Calculated properties

formula, symmetry, case, lab value, functional, remark, result
Sc₄AsSb₂Bi, No. 10, -, -, SOGGA, -, N(E) within ~0.2 eV of EF 0.194 states/eV per atom
MgAg₂TeSe₄, No. 65, -, -, PET-OMAD-S (machine-learned potential), -, V/N 21.6 Å³ per atom
ZrSiC₂, No. 156, -0.75% biaxial strain in the (0001) plane, -, DFT (r2SCAN), -, V/N 13.3 Å³ per atom
BaAg2SiSe2Te2, Fmm2, -, -, hybrid DFT (HSE06), -, E_form -0.79 eV/atom
trigonal BaSi₂, -, -, -, DFT (PBEsol), -, N(E) within ~0.2 eV of EF 0.364 states/eV per atom; ⟨vF⟩ 5.987 10⁵ m/s
C₁₀H₁₁NTe, No. 2, at 1 GPa, -, DFT (LDA), -, "calculated direct gap Eg,dir 2.681 eV"
Cd5HgS3Te3, Cm, +1.6% biaxial strain in the (001) plane, -, DFT (PBEsol), doubtful: the gap is so narrow that the bands may be inverted, harmonic mean of the directional hole effective masses 0.169 m_0
Mg₃PbSe₂Te₂, No. 42, -, -, hybrid DFT (HSE06), doubtful: it includes the strain energy of another functional's geometry, E_form -0.97 eV/atom
Cu₃PSe₄, No. 31, -3% biaxial strain in the (001) plane, unstrained Cu3PSe4 (Pmn21): band gap = 1.35 eV (optical band gap), AM05, -, calculated band gap Eg 0.24 eV
Zn5SeTe4, Cm, +1% uniaxial strain along [001], -, DFT (r2SCAN), -, cell length a 14.13 angstrom; unit-cell edge length b 4.256 angstrom; c 10.54 angstrom; D_calc 5.540 g cm⁻³; average nearest-neighbor distance 2.576 angstrom; smallest first-neighbour distance of tellurium 2.635 angstrom
La3BiSe2, P-3m1, -, -, DFT (PBEsol), -, N(E) within ~0.2 eV of EF 0.483 states/eV per atom
CdLa₂MnO₆, No. 148, -, -, HLE17, -, net spin moment 0.30 μB/atom
SrGaAlS₄, No. 125, -, -, hybrid DFT (HSE06), -, E_form -1.47 eV/atom
SnPt₂Se₆, No. 12, -, -, HSE06+D3(BJ), -, calculated band gap Eg 0.97 eV
HgN6, P21/c, +0.75% biaxial strain in the (100) plane, -, rev-vdW-DF2, -, "harmonic mean of the directional hole effective masses 2.446 m_0; strain energy Es -0.010 meV/atom; average in-plane normal stress (+ tensile, − compressive) 0.168 GPa"
NaLiBeGeSe₄, No. 82, +0.5% uniaxial strain along [001], -, SCAN0, -, "calculated direct gap Eg,dir 4.321 eV"
CsIn2P, I41/amd, -, -, DFT (PBEsol), -, E_form 0.31 eV/atom
C₂N₄O₄S₃, No. 15, -, -, DD-r2SCANH, -, "calculated direct gap Eg,dir 3.780 eV"
Sc₅InTe₄, No. 87, at 0.5 GPa, -, hybrid DFT (HSE06), -, calculated band gap Eg 0.00 eV
chalcopyrite CdSnP₂, No. 122, +2% biaxial strain in the (100) plane, "unstrained CdSnP2 (chalcopyrite, I-42d): electron mass = 0.036 m_e (300 K)", hybrid DFT (HSE06), -, effective mass of electrons 0.08 m_0
ordered MnSe₀.₅Te₀.₅, No. 59, on the lattice of Cd2SeTe, -, hybrid DFT (HSE06), -, largest atomic spin magnetic moment 4.600 μ_B
NbWS3Se, P3m1, -, -, rVV10, without LO-TO splitting, maximum zone-center phonon frequency (no LO-TO splitting) 391 cm-1
SnGeTe4, -, sheet, -, DFT (PBEsol), -, vacuum work function 5.02 eV
wurtzite InP, -, -, InP (F-43m): volume = 25.41 Å³/atom (diffraction), DFT (PBEsol), -, V/N 25.4 Å³ per atom
ordered AgAlSe₀.₅S₁.₅, No. 5, -, -, DFT (r2SCAN), -, "calculated direct gap Eg,dir 2.313 eV"
C₂₀H₁₆Br₄FeS₈Se₈, No. 2, -0.8% biaxial strain in the (010) plane, -, r2SCAN+D3(BJ), -, net spin moment 0.08 μB/atom
Ir₄BSi, No. 12, -, -, DFT (PBEsol), -, V/N 13.6 Å³ per atom
SnBiS, C2/m, -, -, rev-vdW-DF2, -, N(E) within ~0.2 eV of EF 0.242 states/eV per atom
CuAlS2, Pmn21, -, "CuAlS2 (chalcopyrite, I-42d): refractive index = 2.4", DFT (PBEsol), doubtful: two programs disagree under PBEsol, refractive index n (λ = 193 nm) 2.547; optical constant k at λ = 193 nm 1.877
CdF₂, No. 62, +2% biaxial strain in the (010) plane, -, BLYP, doubtful, harmonic mean of the directional hole effective masses 6.055 m_0
FeSn₄, No. 124, -, -, hybrid DFT (HSE06), -, compression modulus 68 GPa
CdCuTiSe4, I-4, -, -, SCAN, -, N(E) within ~0.2 eV of EF 0.733 states/eV per atom